Simulation summary

When ScTaO4 [P-4m2] is calculated with PBEsol (remark: doubtful), the effective mass of electrons is 0.64 m_0.
We ran PBE on KLaHf2O6 [Amm2] and found that its V/N is 13.9 Å³/atom.
We ran PBEsol on Ba2BiSbS6 [Fm-3m] and found that its density of states N(E) averaged over approximately EF ± 0.2 eV is 0.349 states/eV per atom.
When BeMg3S3Se [R3m] is calculated with RPBE, the theoretical smallest direct gap is 2.577 eV.
When ZrSiCSn [P3m1] is calculated with PET-MAD-S 1.6 (machine-learned potential), the V/N is 19.3 Å³/atom.
When CdHgTe2 [P3m1] (-1% uniaxial strain along [11-20]) is calculated with r²SCAN, the V/N is 35.3 Å³/atom.
We ran PBE on Fe2CoPt5Ni2 [P4mm] (-1% biaxial strain in the (100) plane) and found that its V/N is 13.5 Å³/atom.
When CoAl [R-3m] is calculated with LDA, the density of states N(E) averaged over approximately EF ± 0.2 eV is 1.032 states/eV per atom, the mean Fermi speed is 3.197 10⁵ m/s, the spin polarization near the Fermi level is -13.02 % and the max. atomic spin moment ms is 0.499 μ_B.
When HfZrO4 [P-4m2] (+3% biaxial strain in the (100) plane, other dimensions held) is calculated with MACE-MPA-0 (machine-learned potential), the energy difference ΔE with respect to the unstrained lattice is 20.73 meV atom⁻¹ and the avg. in-plane stress (+ = tension) is 8.711 GPa.
We ran PBE on Sr2ZrFeO6 [Fm-3m] (-0.8% uniaxial strain along [110]) and found that its D_calc is 5.586 g/cm^3, its average nearest-neighbor distance ⟨dNN⟩ is 2.086 angstrom, its d_min(O–first shell) is 1.886 angstrom, its longest O–neighbour distance in the first coordination sphere is 2.077 angstrom and its average lateral strain is 0.225 %.
We ran vdW-DF-C09 on CeMg2Si2-type BaPd2As2 and found that its density of states N(E) averaged over approximately EF ± 0.2 eV is 0.422 states/eV per atom.
When WTe2 (Pmn21) is measured, the density is 9.4 g/cm³. When 2H-WTe2 is calculated with rVV10, the lattice constant a is 3.597 angstrom, the cell length c is 14.26 angstrom, the D_calc is 9.126 g/cm^3, the average nearest-neighbor distance ⟨dNN⟩ is 2.768 angstrom, the d_min(Te–first shell) is 2.768 angstrom and the longest Te–neighbour distance in the first coordination sphere is 2.768 angstrom.
When Mn3GeO5 [P-421m] is calculated with PBE+U, the formation energy from the elements is -2.05 eV/atom.
When Tc2N [P63/mmc] is calculated with rVV10 (remark: doubtful: it includes the strain energy of another functional's geometry), the formation energy from the elements is -0.14 eV/atom.
Experiment gives unstrained TaGa3 (I4/mmm) a volume of 16.05 Å³/atom (diffraction). We ran LDA on TaGa3 [I4/mmm] (+2% biaxial strain in the (001) plane) and found that its V/N is 15.4 Å³/atom.
When a sheet of SnSe (+1% biaxial strain in its plane) is calculated with PW91, the theoretical smallest direct gap is 1.090 eV.
When CoZnO2 [P3m1] (P3m1 order with 17% unlike pairs) is calculated with rigid-ion Morse (force field), the V/N is 11.8 Å³/atom.
When KScNb2O6 [Amm2] (on the lattice of KScTi2O6) is calculated with PW91, the density of states N(E) averaged over approximately EF ± 0.2 eV is 0.309 states/eV per atom.
We ran PBEsol on monoclinic CsH2PO4 [P21/m] (+3.38% shear strain between [001] and [010]) and found that its average nearest-neighbor distance ⟨dNN⟩ is 1.470 angstrom, its d_min(P–first shell) is 1.517 angstrom and its longest P–neighbour distance in the first coordination sphere is 1.575 angstrom.
We ran MACE-MPA-0 (machine-learned potential) on Hf3Ti3NiAl2 [Amm2] and found that its min. optical phonon freq. at Γ (imag. as negative) is 70.72 1/cm.
We ran LDA on InGaP2 [P3m1] (P3m1 order with 25% unlike pairs) and found that its V/N is 22.1 Å³/atom.
When Fe3NiN [Pm-3m] (+1.5% uniaxial strain along [110], other dimensions held) is calculated with BLYP, the DOS at EF is 0.896 states/eV per atom, the spin polarization near the Fermi level is -62.32 % and the max. atomic spin moment ms is 2.344 μ_B.
We ran PBE on CoAg [Cmmm] and found that its formation energy from the elements is 0.48 eV/atom.
We ran PBE on Sr2NiTeO6 [I4/m] (remark: not the ground state; doubtful: it includes the strain energy of another functional's geometry) and found that its formation energy from the elements is -1.75 eV/atom.